compound & space group & case & theory & calculated lowest direct bandgap [eV] & experiment \\
\hline
tetragonal barium calcium tungstate & I4/m & - & r2SCAN meta-GGA & 3.412 & optical gap 3.6 eV (at room temperature, from the onset of optical absorption) \\
rock salt strontia & - & at a pressure of 10 GPa & DFT (PBEsol) & 3.163 & SrO (NaCl structure, Fm-3m) at ambient pressure: smallest direct gap 5.79 eV (2 K, at X) \\